DFT results

PdNiSi2, (010)-cut slab, approximately 12 Å thick, indexed in the ordered unit cell, with Ir on the outermost Pd sites by optB88-vdW -> E_vac − E_F 4.5 eV
Zr2NbMoC4 in C2/m, (010) surface, 6.4 Å film by DFT (r2SCAN) -> E_vac − E_F 3.5 eV
HfTa2Nb2C5(010) slab in Imm2, d_slab = 6.7 Å by DFT-PBEsol -> E_vac − E_F 3.5 eV
GaSbTe3 in R3m, sheet, 3 layers by DFT (r2SCAN) (remark: doubtful) -> E_vac − E_F 4.6 eV
Cu2Zn(100) slab in C2/m, d_slab = 3.9 Å by DFT (LDA) -> E_vac − E_F 4.4 eV
TaWSi4(010) slab in Cmmm, d_slab = 15.9 Å by PW91 -> E_vac − E_F 4.3 eV
Si3H, neutral vacancy on the Si sublattice (site 2 of 3) in a sheet, supercell of 32 atoms by PBE+D3 -> E_vac − E_F 4.7 eV
4H-Cu in P63/mmc, (10-10) surface, 8.9 Å film by rSCAN -> E_vac − E_F 4.7 eV; vs experiment: Cu (Fm-3m): work function 4.6 eV (typical value)
titanium (Ti) in Fm-3m, (110) slab, d_slab = 11.5 Å by DFT-PBEsol -> E_vac − E_F 3.4 eV; vs experiment: Ti (P63/mmc): work function 4.1 eV (polycrystal, preferred literature value)
NbWS4, P-for-S substitution (next to 1 Nb and 2 W) in a sheet, P doping level: 12.5% by DFT-PBE (remark: doubtful) -> E_vac − E_F 5.8 eV
lithium iron arsenide (LiFeAs) in P4/nmm, (100) slab, d_slab = 5.6 Å by DFT-PBEsol (remark: doubtful) -> E_vac − E_F 4.2 eV
TiTa2N3(001) slab in I4/mmm, d_slab = 19.5 Å by vdW-DF-cx -> E_vac − E_F 2.8 eV
NbSSe in R3m, two-dimensional (2D) nanosheet, number of layers: 2 by PBE+D3(BJ) (remark: doubtful) -> E_vac − E_F 5.9 eV
zinc (Zn), (10-10)-cut slab, thickness ≈ 12 Å, Ga substituted for the outermost Zn by DFT-PBEsol -> E_vac − E_F 3.9 eV
ScInSe3 in P3m1, two-dimensional (2D) nanosheet, number of layers: 3 by DFT (LDA) (remark: doubtful: the k-mesh, or the interpolation on it, may be too coarse) -> E_vac − E_F 3.7 eV
1T-tantalum diselenide in P-3m1, two-dimensional (2D) nanosheet, number of layers: 3 by rev-vdW-DF2 -> E_vac − E_F 5.0 eV; vs experiment: TaSe2 (P63/mmc): work function 5.5 eV (film, 4 layers, in-situ ultraviolet photoemission)